| compound | symmetry | case | method | remark | result | experiment |
|---|---|---|---|---|---|---|
| Cl3RbSn(100) | #11 | film thickness 5.5 Å | DFT-HSE06 | - | electron affinity 2.52 eV | - |
| BaSrTiSe4 | P21/m | Zr substituting for Ti, 1 in 4 | DFT-PBEsol | - | substitution energy -0.09 eV | - |
| Rh4Co5 | I4/mmm | - | MACE-MPA-0 (machine-learned potential) | - | elastic constant C44 146.1 GPa; Poisson's ratio (Hill average) 0.282; longitudinal speed of sound in a polycrystal 5.920 km/s; transverse speed of sound in a polycrystal 3.260 km/s; elastic Debye temperature 464.2 K | - |
| Y2Se3 | C2/m | neutral Y vacancy (site 3 of 3), 30-atom cell | DFT-r2SCAN | - | mean outward shift of the defect site's first shell of neighbours -0.180 Å; largest shift of a host atom 1.252 Å | - |
| InSn | #187 | lead at the indium position, 1-in-18 replacement | DFT (LDA) | doubtful | density of states within about 0.4 eV of the Fermi level 0.500 states/eV per atom | - |
| Mg3Ga13 | Amm2 | Al substituting for Ga (site 3 of 7), 1 in 26 | DFT-r2SCAN | - | density of states within about 0.4 eV of the Fermi level 0.342 states/eV per atom | - |
| HfN6NbZr4 | #156 | oxygen at the nitrogen position (site 5 of 6), 1-in-18 replacement | r²SCAN+D3(BJ) | - | density of states within about 0.4 eV of the Fermi level 0.329 states/eV per atom | - |
| MgO7Zn6 | #146 | neutral missing zinc atom (site 1 of 2), 28-atom simulation cell | AM05 | doubtful: the moment doesn't fit the electron count, so bands are partly filled on this k-mesh | net spin moment of the cell 1.841 μB; largest spin moment on one atom 0.213 μB | - |
| Pb3S2Sn2Te3 | #8 | - | DFT-PBEsol | - | shear modulus (Hill average) 28.51 GPa; Young's modulus (Hill average) 71.93 GPa; Poisson's ratio (Hill average) 0.261; longitudinal speed of sound in a polycrystal 3.449 km/s; transverse speed of sound in a polycrystal 1.960 km/s; elastic Debye temperature 210.6 K | - |
| CdPb2S3 | #63 | - | DFT-HSE06 | - | formation energy -0.57 eV/atom | - |
| L12 Ir3Ti(311) | #221 | film thickness 5.8 Å | DFT-r2SCAN | - | surface energy 3.27 J/m2 | - |
| FeSi2 | Cmce | - | DFT-HSE06 | - | theoretical widest gap near the Fermi level 1.664 eV; theoretical gap between filled and empty levels 1.664 eV | band gap = 0.85 eV (orthorhombic β, 298 K, direct) |
| AsN2O2Sb | #1 | - | DFT-r2SCAN | - | elastic Debye temperature 260.8 K | - |
| ordered MgSe0.5Te0.5(11-20) | #156 | film thickness 8.8 Å | DFT-HSE06 | - | electron affinity 3.07 eV | - |
| CaHgP2Sr | #36 | - | DFT-HSE06 | - | volume 24.9 Å³/atom | - |
| AgCu5 | #65 | - | BEEF-vdW | doubtful: it includes the strain energy of another functional's geometry | formation energy 0.09 eV/atom | - |
| Re4TiW2 | #107 | - | MACE-MPA-0 (machine-learned potential) | - | volume 15.3 Å³/atom | - |
| GeTe2(110) | #122 | film thickness 8.2 Å | DFT-r2SCAN | - | ionization energy 4.42 eV | - |
| TiTa2B4 | Immm | W substituting for Ta, 1 in 10 | MACE-MPA-0 (machine-learned potential) | - | substitution energy 0.51 eV | - |
| In3GaSe2S2 | P3m1 | Sn substituting for In (site 4 of 6), 1 in 18 | DFT (LDA) | doubtful: it includes the strain energy of another functional's geometry | substitution energy 1.41 eV | - |
| C4N6Ni | #136 | - | N12 | - | largest spin moment on one atom 1.520 μB | C4N6Ni (Pnnm): ordered moment = 2.21 μB (for Ni, neutron powder diffraction) |
| ScSe5 | #63 | two-dimensional (2D) nanosheet, 2-layer slab | DFT (LDA) | - | theoretical band gap 0.00 eV | - |
| H6MnNaRb2 | #164 | neutral missing manganese atom, 60-atom simulation cell | DFT-PBEsol | - | theoretical widest gap near the Fermi level 0.986 eV; theoretical gap between filled and empty levels 0.000 eV | - |
| Bi2Ge2O7(110) | #12 | film thickness 5.7 Å | HSE12 | - | ionization energy 7.55 eV | - |